Computed values

When Ti3Ru (space group Immm) is calculated with PET-OMat-S (machine-learned potential) (remark: without LO-TO splitting), the top zone-centre optical mode is 276 cm⁻¹.
We ran r2SCAN meta-GGA on O9YZr4 (space group P1, #1) (under an applied pressure of 7.5 GPa) (remark: without LO-TO splitting) and found that its top zone-centre optical mode is 684 cm⁻¹.
We ran DFT (PBEsol) on RuPt2 (space group I4/mmm) (remark: without LO-TO splitting) and found that its top zone-centre optical mode is 173 cm⁻¹.
When BaBi2HfO8 (space group C2/m, #12) is calculated with r2SCAN+D3(BJ)-ATM (remark: without LO-TO splitting), the top zone-centre optical mode is 740 cm⁻¹.
We ran r2SCAN meta-GGA on In2N7Sc4Y (space group R3m, #160) (remark: without LO-TO splitting) and found that its top zone-centre optical mode is 638 cm⁻¹.
When unstrained SrTiO3 (cubic perovskite, Pm-3m) is measured, the highest zone-centre phonon is 546 cm⁻¹ (earlier experimental reports). When tetragonal SrTiO3 (space group I4/mcm) (+2.4% shear strain between [110] and [001]) is calculated with rigid-ion Morse (force field) (remark: doubtful: the result may have an error that comes from the set-up or the analysis; without LO-TO splitting), the top zone-centre optical mode is 705 cm⁻¹.
We ran DFT (PBEsol) on MgTeO4 (space group I-4) (on the lattice of MgSeO4) (remark: without LO-TO splitting) and found that its top zone-centre optical mode is 819 cm⁻¹.
We ran r2SCAN meta-GGA on CGaTi2 (space group R3m, #160) (remark: without LO-TO splitting) and found that its top zone-centre optical mode is 652 cm⁻¹.
When AlCoRuZr (space group F-43m, #216) is calculated with DFT (PBEsol) (remark: without LO-TO splitting), the top zone-centre optical mode is 299 cm⁻¹.
When AlMo5 (space group Cmmm, #65) is calculated with HSE06 hybrid DFT (remark: without LO-TO splitting), the top zone-centre optical mode is 380 cm⁻¹.
When HfN3RuZr (space group P3m1, #156) is calculated with PET-OMat-S (machine-learned potential) (remark: without LO-TO splitting), the top zone-centre optical mode is 544 cm⁻¹.
When CdCu2S2Se2Zr (space group Fmm2, #42) is calculated with r2SCAN meta-GGA (remark: without LO-TO splitting), the top zone-centre optical mode is 357 cm⁻¹.